Crystal & Symmetry & Case & Functional & Calculated E$_{g}$^dir [eV] & measured \\
\hline
ilmenite-type ZnSnO$_{3}$ & - & +1.5% biaxial strain in the (0001) plane, other dimensions held & HSE06@PBE & 3.146 & unstrained ZnSnO3 (R-3): optical gap = 3.7 eV (at an unstated temperature, by optical absorption) \\
ordered Sc$_{0.75}$In$_{0.25}$N & Cmmm & +1% uniaxial strain along [001] & HSEsol & 1.777 & - \\
Ag$_{2}$Al$_{2}$Se$_{3}$Te & C2 & - & HSE06 & 2.026 & - \\
InSe & - & two-dimensional (2D) nanosheet & r²SCAN & 2.002 & - \\
ZrPCl & P3m1 & - & PBE+D3(BJ) & 1.901 & - \\
Al$_{2}$GeSiO$_{7}$ & Cm & - & PBEsol & 3.407 & - \\
Sc$_{3}$YIn$_{2}$Ga$_{3}$N$_{9}$ & P31m & on the lattice of Sc3YIn2Al3N9 & PBEsol & 1.983 & - \\
Pb$_{2}$GaSbO$_{6}$ & P4/mmm & +1.5% uniaxial strain along [110] & PBE & 0.621 & - \\
YNbO$_{4}$ & P2$_{1}$ & - & HSE06 & 4.292 & YNbO4 (monoclinic fergusonite, C2/c): band gap = 4.55 eV (powder, UV-vis diffuse reflectance) \\
HfPtS4 & P2/m & - & PBE+D3(BJ) & 0.911 & - \\
ordered Hf$_{0.5}$Ti$_{0.5}$O$_{2}$ & I-4m2 & - & HSE06 & 3.908 & - \\
InGaPAs & R3m & -1% biaxial strain in the (0001) plane & HSE06 & 0.758 & - \\
cubic SrTiO$_{3}$ & Pm-3m & at 4.5 GPa & PW91 & 2.233 & SrTiO3 (cubic perovskite, Pm-3m) at ambient pressure: smallest direct gap = 3.77 eV (single crystal, 300 K, spectroscopic ellipsometry) \\
TiPtSi & F-43m & at 16 GPa & GW (G0W0 from PBEsol) & 2.412 & - \\
AgCuTa2O6 & R32 & +1% uniaxial strain along [0001] & HSE06 & 2.086 & - \\
Mg3CdZn4O8 & Pm & +3% biaxial strain in the (001) plane & PW91 & 1.273 & - \\
Zn$_{3}$SSe$_{2}$ & Cmc2$_{1}$ & -4.5% biaxial strain in the (100) plane & r²SCAN & 2.326 & - \\
Ba$_{2}$TiSnO$_{6}$ & P4/mmm & +3% biaxial strain in the (001) plane & PBEsol & 1.990 & - \\
HfZr$_{2}$TiO$_{8}$ & C222 & +3% biaxial strain in the (001) plane & LDA & 2.981 & - \\
Cd$_{2}$HgSTe$_{2}$ & Imm2 & +1.6% uniaxial strain along [001], other dimensions held & HSE06 & 0.591 & - \\
Cd$_{3}$MgZn$_{2}$O$_{6}$ & P31m & +0.5% uniaxial strain along [11-20] & PBE0@PBE & 2.471 & - \\
ordered Ge$_{0.25}$Si$_{0.75}$ & P3m1 & at 8 GPa & HSE06 & 1.649 & - \\
Sb2STe2 & R3m & - & GW (G0W0 from PBE) & 0.580 & - \\
Pb$_{2}$ZrTiO$_{6}$ & Fm-3m & at 2.5 GPa & PBE & 2.534 & - \\